Benchmark for Sc6IrTe2 (P-62m)

### Lattice constant a
| source | value | notes |
|---|---|---|
| DFT (r2SCAN) | 7.758 Å | calculated |
| lab | 7.691 Å | polycrystal, 295 K, powder X-ray diffraction |
| lab | 7.669 Å | polycrystal, 1.5 K, neutron diffraction |

### Lattice constant c
| source | value | notes |
|---|---|---|
| DFT (r2SCAN) | 3.838 Å | calculated |
| lab | 3.844 Å | polycrystal, 1.5 K, neutron diffraction |
| lab | 3.861 Å | polycrystal, 295 K, powder X-ray diffraction |